We ran r²SCAN+rVV10 on LiSr$_2$Sn$_3$ (#59) and found that its mean atomic volume is 29.5 Å3/atom.
When SrTh$_2$N$_2$F$_4$ (#129) is calculated with DFT (r2SCAN), the mean atomic volume is 16.1 Å3/atom.
We ran DFT (r2SCAN) on MoZn$_9$ (#160) and found that its mean atomic volume is 14.3 Å3/atom.
We ran DFT (r2SCAN) on Mg4Rh7As6 (Im-3m) and found that its mean atomic volume is 15.5 Å3/atom. Experiment gives it a volume of 15.43 Å³/atom (diffraction).